First-principles data

Within PBE+D3(BJ), wurtzite GaAs (P63mc, #186) is found to have a theoretical minimum direct energy gap of 0.387 eV. Experimentally, GaAs (zincblende, F-43m) has a band gap of 1.43 eV. Within HSE03, monoclinic HfTiO4 (P21/m, #11) is found to have a theoretical minimum direct energy gap of 5.013 eV. monoclinic PbSeO3 (P21/m, #11) was studied in LDA, where its theoretical minimum direct energy gap equals 2.635 eV. Measurements on it find a band gap of 3.17 eV. The (11-20) surface plane of rhombohedral CsLuS2 (R-3m, #166) (4.0 Å thick) was studied in HSE06@PBE, where its theoretical minimum direct energy gap equals 3.918 eV. Within PBE+D3(BJ), θ-Al2O3 (C2/m) is found to have a theoretical minimum direct energy gap of 4.669 eV. Experimentally, Al2O3 (α, R-3c) has a band gap of 8.7 eV (single crystal). The (1 1 0) surface plane of rock-salt AlN (7.2 Å thick) was studied in HSE06, where its theoretical minimum direct energy gap equals 1.910 eV. When AlN (F-43m) is measured, the smallest direct gap is 5.93 eV (film, spectroscopic ellipsometry). Within PBEsol, the (1 0 0) surface plane of tetragonal KLiZnS2 (I-4m2, #119) (5.9 Å thick) is found to have a theoretical minimum direct energy gap of 1.451 eV. The (010) surface of CdHgZnS3 (Imm2) (5.9 Å film) was studied in PBE0@PBE, where its theoretical minimum direct energy gap equals 3.123 eV. trigonal InAlSb2 (P3m1, #156) was studied in HSE06@PBE, where its theoretical minimum direct energy gap equals 1.095 eV. Within HSE06@PBE, trigonal GaAlAs2 (P3m1, #156) is found to have a theoretical minimum direct energy gap of 1.445 eV. rhombohedral AlBN2 (R3m, #160) was studied in PW91, where its theoretical minimum direct energy gap equals 4.009 eV. An isolated sheet of rhombohedral Sb2Te3 (R-3m, #166) (1L nanosheet) was studied in HSE06, where its theoretical minimum direct energy gap equals 1.119 eV. The (11-20) surface plane of trigonal Ga2AlSb3 (P3m1, #156) (4.4 Å thick) was studied in HSE06@PBE, where its theoretical minimum direct energy gap equals 1.831 eV. Within LDA (VWN), the (0001) surface plane of rhombohedral LuOF (R-3m, #166) (6.2 Å thick) is found to have a theoretical minimum direct energy gap of 4.662 eV. Within HSE06, orthorhombic CuSi2N3 (Cmc21, #36) is found to have a theoretical minimum direct energy gap of 4.309 eV. monoclinic Ge2SSe (P21/m, #11) was studied in HSE06@PBE, where its theoretical minimum direct energy gap equals 1.682 eV. Measurements on Ge2SSe (alloy, Pnma) find a smallest direct gap of 1.38 eV (polarised absorption and photoreflectance). The (11-20) surface of ZnCd2Se2Te (P3m1) (4.4 Å film) was studied in HSE06@PBE, where its theoretical minimum direct energy gap equals 2.784 eV. The (11-20) surface plane of wurtzite InP (P63mc, #186) (8.3 Å thick) was studied in HSE06@PBE, where its theoretical minimum direct energy gap equals 2.124 eV. In experiments on InP (P63mc), the band gap is 1.42 eV (nanostructure, 300 K, photoluminescence). LaYGeI2 (R3m) was studied in LDA, where its theoretical minimum direct energy gap equals 0.352 eV. Within r2SCANh, the (0 1 0) surface plane of orthorhombic TlVO3 (Pbcm, #57) (21.9 Å thick) is found to have a theoretical minimum direct energy gap of 3.690 eV. The (1 0 0) surface plane of monoclinic Ga6P5As (C2, #5) (17.6 Å thick) was studied in PBE, where its theoretical minimum direct energy gap equals 1.063 eV. The (1 0 0) surface plane of tetragonal SrCaTi2O6 (I-42m, #121) (10.9 Å thick) was studied in HSE06, where its theoretical minimum direct energy gap equals 4.098 eV. Within HSE06@PBE, the (11-20) surface plane of trigonal GaAlN2 (P3m1, #156) (6.3 Å thick) is found to have a theoretical minimum direct energy gap of 3.413 eV. monoclinic In3Se2S (Cm, #8) was studied in optB88-vdW, where its theoretical minimum direct energy gap equals 0.515 eV. Within HSE06@PBE, an isolated sheet of CdI2-type SnSe2 (5-layer) is found to have a theoretical minimum direct energy gap of 1.453 eV. In experiments on bulk SnSe2 (P-3m1), the smallest direct gap is 1.62 eV (optical measurement). Within HSE06@PBE, orthorhombic SnSi2C3 (Imm2, #44) is found to have a theoretical minimum direct energy gap of 1.987 eV. The (0001) surface plane of alpha-quartz BeF2 (P3121, #152) (8.7 Å thick) was studied in PBEsol, where its theoretical minimum direct energy gap equals 7.010 eV. Within HSEsol, trigonal Cd2SeTe (P3m1, #156) is found to have a theoretical minimum direct energy gap of 1.036 eV. monoclinic SiGe2N4 (P21/m, #11) was studied in PBE0@PBE, where its theoretical minimum direct energy gap equals 5.243 eV. hexagonal KSnAs (P63mc, #186) was studied in PBEsol, where its theoretical minimum direct energy gap equals 0.466 eV. The (11-20) surface plane of trigonal Sn3SSeTe (P3m1, #156) (8.5 Å thick) was studied in HSE06, where its theoretical minimum direct energy gap equals 1.526 eV. Within PBEsol, the (11-20) surface plane of rhombohedral Ga2Al3P2As3 (R3m, #160) (7.9 Å thick) is found to have a theoretical minimum direct energy gap of 1.399 eV.